Simulation summary

Crystal  Symmetry  expt.  Method  Average volume per atom [Å³/atom]
monoclinic AgHgAsTe3  Cc  -  r2SCAN+rVV10  29.3
monoclinic Na2ZnGeO4  Pc  volume 13.26 Å³/atom (diffraction)  r²SCAN  13.2